Calculated properties

monoclinic Ni3V4SmO12 (C2/m) by PBE+U -> ΔE_f -2.3 eV per atom
cubic Mo (molybdenum) (Fm-3m) by EAM (force field) -> cell volume per atom 17 Å3/atom [experiment: Mo (Im-3m): volume = 15.59 Å³/atom (diffraction)]
Sb2SeTe2, ultrathin sheet, +0.5% biaxial strain in its plane by revPBE -> E(ε) − E(0) 0.145 meV atom⁻¹, mean normal membrane stress (tension positive) 0.364 N/m
Ag2PbO2 (C2/c) by GGA-PBE -> computed E_g^dir 1.687 eV
Cr3NiP4O16 (Pm) by PBE+U -> maximum local spin moment 2.920 μ_B
cubic BiAu2 (Fd-3m) by GGA-PBE -> cell volume per atom 22 Å3/atom [experiment: volume = 20.87 Å³/atom (diffraction)]
tetragonal TaVO4 (I-4m2), spins alternating (110) planes by GGA-PBEsol -> cell volume per atom 12 Å3/atom
orthorhombic W2HfTaN4 (Pmm2), Pmm2 order with 67% unlike pairs by rSCAN -> density of states N(E) averaged over approximately E_F ± 0.4 eV 0.237 states/eV per atom
cubic AlLa3P (Pm-3m) by PET-MAD-S 1.6 (machine-learned potential) -> longitudinal sound speed in the polycrystalline material 4.212 km/s, polycrystalline transverse sound velocity 2.391 km/s, Debye characteristic temperature from elastic data 244.0 K
ilmenite-type zinc metastannate (R-3) by GGA-PBE -> ΔE_f -1.5 eV per atom
tetragonal GeSi4C5 (I-4m2), +2.4% biaxial strain in the (001) plane, other dimensions held by PET-OMat-S (machine-learned potential) -> E(ε) − E(0) 17.23 meV atom⁻¹, direction-averaged in-plane stress σ_ip (positive for tension) 10.23 GPa
tetragonal Nb2W2C3 (I4/mmm) by GGA-PBE -> density of states N(E) averaged over approximately E_F ± 0.2 eV 0.502 states/eV per atom
monoclinic AlGaO3 (Cm), -1.5% biaxial strain in the (001) plane by GGA-PBEsol -> hole effective mass (harmonic mean over directions) 3.089 m₀, E(ε) − E(0) 5.105 meV atom⁻¹, direction-averaged in-plane stress σ_ip (positive for tension) -5.127 GPa
HgTe (P3221), at 1 GPa by r²SCAN -> cell volume per atom 31 Å3/atom [experiment: HgTe (F-43m) at ambient pressure: volume = 34.01 Å³/atom (diffraction)]
SnS2 (tin(IV) sulfide), ultrathin sheet by MACE-MPA-0+D3(BJ) (machine-learned potential) -> ΔE_f -0.5 eV per atom
B1 indium(III) nitride, at 6 GPa by GFN1-xTB (tight binding) -> cell volume per atom 14 Å3/atom [experiment: InN (P63mc) at ambient pressure: volume = 15.39 Å³/atom (diffraction)]
hexagonal Ag2O (P-3m1) by revPBE+D3(BJ) -> B_0 115 GPa
orthorhombic HfSi2O6 (C222) by GGA-PBEsol -> m_e* 0.58 m₀
cubic BiNaLi2 (Fm-3m) by GGA-PBE -> ΔE_f -0.5 eV per atom
trigonal ZnMgO2 (P3m1) by r²SCAN (remark: doubtful: it includes the strain energy of another functional's geometry) -> ΔE (vs. Pmn21 phase) -0.28 meV atom⁻¹
hexagonal Ni6Sr2BaO12 (P-6) by PBE+U -> maximum local spin moment 1.570 μ_B
tetragonal PdCo4Mn5 (P4/m) by MACE-MPA-0 (machine-learned potential) -> B_0 169 GPa
Ga3NP2 (P3m1) by PET-MAD-S 1.6 (machine-learned potential) -> elastic tensor component C44 53.86 GPa, Poisson's ratio (Voigt–Reuss–Hill average) 0.258, estimated Vickers hardness (empirical correlation) 8.781 GPa, longitudinal sound speed in the polycrystalline material 6.225 km/s, polycrystalline transverse sound velocity 3.555 km/s, Debye characteristic temperature from elastic data 456.1 K
WMo7N8 (Cm), +3% biaxial strain in the (010) plane by GGA-PBE -> density of states N(E) averaged over approximately E_F ± 0.4 eV 0.463 states/eV per atom, E(ε) − E(0) 38.24 meV atom⁻¹, direction-averaged in-plane stress σ_ip (positive for tension) 19.21 GPa